Simulation summary

rhombohedral manganese sulfide MnS [No. 166] was studied in LDA, where its computed width of the largest electronic gap close to E<sub>F</sub> equals 0.393 eV and its computed energy of the lowest unoccupied state relative to the highest occupied state equals 0.393 eV.
V<sub>Mg</sub><sup>0</sup> (site 2 of 2) in tetragonal ordered Mg<sub>0.75</sub>Zn<sub>0.25</sub>O [No. 111] (32-atom simulation cell, -1% equibiaxial strain parallel to (001)) was studied in PBE, where its computed width of the largest electronic gap close to E<sub>F</sub> equals 2.431 eV and its computed energy of the lowest unoccupied state relative to the highest occupied state equals 0.000 eV.
V<sub>Si</sub><sup>0</sup> in orthorhombic ordered Sn<sub>0.5</sub>Si<sub>0.5</sub>O<sub>2</sub> [No. 65] (supercell of 24 atoms) was studied in PBE, where its computed width of the largest electronic gap close to E<sub>F</sub> equals 2.005 eV and its computed energy of the lowest unoccupied state relative to the highest occupied state equals 0.000 eV.
Within PBE+D3(BJ), a neutral Bi vacancy in K2AgBi [Cmcm] (32-atom cell) is found to have a computed width of the largest electronic gap close to E<sub>F</sub> of 0.679 eV and a computed energy of the lowest unoccupied state relative to the highest occupied state of 0.000 eV.
Within TPSS, Sn<sub>Al</sub> in monoclinic GaAl<sub>2</sub>Sb<sub>2</sub>As [No. 8] (on 1 of 10 sublattice sites) is found to have a computed width of the largest electronic gap close to E<sub>F</sub> of 0.555 eV and a computed energy of the lowest unoccupied state relative to the highest occupied state of 0.000 eV.
Within PBEsol, V<sub>O</sub><sup>0</sup> in tetragonal beryllium zinc oxide BeZn<sub>3</sub>O<sub>4</sub> [No. 121] (supercell of 32 atoms) is found to have a computed width of the largest electronic gap close to E<sub>F</sub> of 1.653 eV and a computed energy of the lowest unoccupied state relative to the highest occupied state of 1.653 eV.
Within r²SCAN, B substituting for Zn in Mg3Zn2O5 [Immm] (1 in 10) is found to have a computed width of the largest electronic gap close to E<sub>F</sub> of 3.018 eV and a computed energy of the lowest unoccupied state relative to the highest occupied state of 0.000 eV.
rhombohedral cadmium telluride CdTe [No. 160] (ε<sub>biaxial</sub> = +1%, strain plane (111)) was studied in PBEsol, where its computed width of the largest electronic gap close to E<sub>F</sub> equals 0.584 eV and its computed energy of the lowest unoccupied state relative to the highest occupied state equals 0.584 eV. When unstrained CdTe (F-43m) is measured, the band gap is 1.45 eV (bulk).
trigonal ordered ZnS<sub>0.5</sub>Se<sub>0.5</sub> [No. 156] was studied in HSEsol, where its computed width of the largest electronic gap close to E<sub>F</sub> equals 2.576 eV and its computed energy of the lowest unoccupied state relative to the highest occupied state equals 2.576 eV.
O<sub>i</sub><sup>0</sup> in rhombohedral ordered Mg<sub>0.5</sub>Zn<sub>0.5</sub>O [No. 160] (supercell of 28 atoms) was studied in LDA, where its computed width of the largest electronic gap close to E<sub>F</sub> equals 1.613 eV and its computed energy of the lowest unoccupied state relative to the highest occupied state equals 1.613 eV. In experiments on Mg0.5Zn0.5O (alloy), the band gap is 4.5 eV (film, metastable solid solution).
Within HSE06@PBE, alpha-quartz SiO<sub>2</sub> is found to have a computed width of the largest electronic gap close to E<sub>F</sub> of 7.676 eV and a computed energy of the lowest unoccupied state relative to the highest occupied state of 7.676 eV. Experimentally, SiO2 (P3121) has a band gap of 9.0 eV (quartz, approximate).
Within r2SCAN+rVV10, 2H-PbI<sub>2</sub> (ε<sub>biaxial</sub> = -3%, strain plane (0001)) is found to have a computed width of the largest electronic gap close to E<sub>F</sub> of 2.630 eV and a computed energy of the lowest unoccupied state relative to the highest occupied state of 2.630 eV. When unstrained PbI2 (2H, P-3m1) is measured, the band gap is 2.53 eV.
V<sub>O</sub><sup>0</sup> in tetragonal Ca<sub>4</sub>PSbO [No. 107] (supercell of 35 atoms) was studied in HSE06@PBE, where its computed width of the largest electronic gap close to E<sub>F</sub> equals 0.969 eV and its computed energy of the lowest unoccupied state relative to the highest occupied state equals 0.899 eV.
tetragonal lithium indium aluminum sulfide Li<sub>2</sub>InAlS<sub>4</sub> [No. 82] was studied in PBE, where its computed width of the largest electronic gap close to E<sub>F</sub> equals 2.847 eV and its computed energy of the lowest unoccupied state relative to the highest occupied state equals 2.847 eV.
hexagonal indium telluride InTe [No. 194] was studied in HSEsol, where its computed width of the largest electronic gap close to E<sub>F</sub> equals 1.010 eV and its computed energy of the lowest unoccupied state relative to the highest occupied state equals 1.010 eV. Experiment gives InTe (P63/mmc) a band gap of 1.8 eV (film, 2 layers, scanning tunnelling spectroscopy).
P<sub>C</sub> (site 4 of 6) in monoclinic SnSi<sub>5</sub>C<sub>6</sub> [No. 8] (on 1 of 12 sublattice sites) was studied in GFN1-xTB (tight binding), where its computed width of the largest electronic gap close to E<sub>F</sub> equals 1.808 eV and its computed energy of the lowest unoccupied state relative to the highest occupied state equals 0.000 eV.
Cu<sub>Mg</sub> (site 2 of 2) in trigonal magnesium cadmium zinc sulfide Mg<sub>2</sub>CdZn<sub>3</sub>S<sub>6</sub> [No. 156] (on 1 of 6 sublattice sites) was studied in PBE+D3 (remark: doubtful: the moment doesn't fit the electron count, so bands are partly filled on this k-mesh), where its computed width of the largest electronic gap close to E<sub>F</sub> equals 1.935 eV and its computed energy of the lowest unoccupied state relative to the highest occupied state equals 0.000 eV.
orthorhombic Al<sub>7</sub>GaP<sub>4</sub>As<sub>4</sub> [No. 25] was studied in PBE, where its computed width of the largest electronic gap close to E<sub>F</sub> equals 1.284 eV and its computed energy of the lowest unoccupied state relative to the highest occupied state equals 1.284 eV.
Within PBEsol, a neutral H interstitial in NaGaO2 [R-3m] (28-atom cell) is found to have a computed width of the largest electronic gap close to E<sub>F</sub> of 2.966 eV and a computed energy of the lowest unoccupied state relative to the highest occupied state of 0.000 eV.
Within HSE06, trigonal In<sub>6</sub>As<sub>5</sub>N [No. 157] is found to have a computed width of the largest electronic gap close to E<sub>F</sub> of 0.247 eV and a computed energy of the lowest unoccupied state relative to the highest occupied state of 0.247 eV.
Mg<sub>Zn</sub> in trigonal ordered Cd<sub>0.5</sub>Zn<sub>0.5</sub>S [No. 156] (on 1 of 9 sublattice sites) was studied in HSE06@PBE, where its computed width of the largest electronic gap close to E<sub>F</sub> equals 2.522 eV and its computed energy of the lowest unoccupied state relative to the highest occupied state equals 2.522 eV.
zinc-blende ZnO was studied in HSE06@PBE, where its computed width of the largest electronic gap close to E<sub>F</sub> equals 2.350 eV and its computed energy of the lowest unoccupied state relative to the highest occupied state equals 2.350 eV. As measured, it has a band gap of 3.27 eV (zinc blende).
A neutral S vacancy (next to 3 Cr and 1 Cu) in CuAlCr4S8 [F-43m] (28-atom cell) was studied in HSE06, where its computed width of the largest electronic gap close to E<sub>F</sub> equals 0.735 eV, its computed energy of the lowest unoccupied state relative to the highest occupied state equals 0.361 eV, its M<sub>tot</sub> per cell equals 26 μ_B and its largest on-site spin moment equals 3.605 μ_B.
orthorhombic cadmium zinc oxide CdZn<sub>2</sub>O<sub>3</sub> [No. 36] was studied in HSE06@PBE, where its computed width of the largest electronic gap close to E<sub>F</sub> equals 1.833 eV and its computed energy of the lowest unoccupied state relative to the highest occupied state equals 1.833 eV.